First-principles data

compound; space group; system; experimental value; theory; result
(100) Ti2PbO5 surface; Pmmn; 3.7 Å slab; -; HSE12s; theoretical smallest direct gap 5.296 eV
RbSb2Se4; P-1; (110) surface, 10.6 Å film; -; HISS+SOC; theoretical smallest direct gap 2.344 eV
(010) Al2AsSb surface; Pmc2_1; 21.7 Å slab; -; PBEsol; theoretical smallest direct gap 0.649 eV
(100) BaSiTe3 surface; P-1; 16.9 Å slab; -; HSE06; theoretical smallest direct gap 1.848 eV
(110) vacancy-ordered double perovskite PdRb2Br6 surface; -; 3.6 Å slab; -; r²SCAN; theoretical smallest direct gap 1.367 eV
(100) Zn3Cd2SSe4 surface; C2; 4.6 Å slab; -; r²SCAN; theoretical smallest direct gap 1.667 eV
(100) Cs3H2F surface; I4/mmm; 10.8 Å slab; -; HSEsol; theoretical smallest direct gap 2.727 eV
Hf3S3Se2Te; R3; ultrathin sheet, 1 monolayer; -; LDA+SOC; theoretical smallest direct gap 0.925 eV
Ga3InSe4; P2/m; ultrathin sheet, 1 monolayer; -; rVV10; theoretical smallest direct gap 1.563 eV
KCsC2; Pnma; -; -; HISS; theoretical smallest direct gap 5.384 eV
InP; -; (100) slab, approximately 14 Å thick, with N on the outermost P sites; -; HISS; theoretical smallest direct gap 1.077 eV
(001) Ca5Se4Te surface; I4/m; 6.0 Å slab; -; HSE12+SOC; theoretical smallest direct gap 3.478 eV
Cs2NH5; Cm; (010) surface, 4.4 Å film; -; PBEsol; theoretical smallest direct gap 2.627 eV
beta-B2O3; Cmc21; -; -; r²SCAN; theoretical smallest direct gap 9.603 eV
Pb2CaBr6; C2/m; ultrathin sheet, 1 monolayer; -; sX-LDA; theoretical smallest direct gap 3.829 eV
Cs2Pb2STe2; C2/m; (010) surface, 10.5 Å film; -; HSE06; theoretical smallest direct gap 1.783 eV
HfO2; -; (100) film, about 7 Å thick; -; HSEsol; theoretical smallest direct gap 5.358 eV
(001) ZnAs2 surface; P4_32_12; 9.7 Å slab; bulk ZnAs2 (P21/c): band gap 0.9 eV (298 K); r2SCAN+D3(BJ)-ATM; theoretical smallest direct gap 1.731 eV
(010) MgCN2 surface; Pnma; 8.1 Å slab; -; HSE06; theoretical smallest direct gap 4.647 eV
(010) NbAlO4 surface; P2_12_12; 9.9 Å slab; -; HSE06; theoretical smallest direct gap 3.971 eV
(101) CaCl2 surface; P4_2/mnm; 6.9 Å slab; bulk CaCl2 (Pnnm): band gap 10.5 eV (single crystal, XPS and quantum yield); mBEEF; theoretical smallest direct gap 5.697 eV
(100) CdAg2SiS4 surface; I-42m; 5.5 Å slab; bulk CdAg2SiS4 (Pmn21): band gap 2.56 eV (powder, diffuse reflectance); LDA; theoretical smallest direct gap 2.176 eV
(11-20) Al2Ga2NP3 surface; R3m; 5.5 Å slab; -; HISS; theoretical smallest direct gap 1.721 eV
YPSe4; P-1; ultrathin sheet, 1 monolayer; -; HISS; "theoretical smallest direct gap 2.862 eV; hole mass (harmonic mean over directions) 1.194 m_e"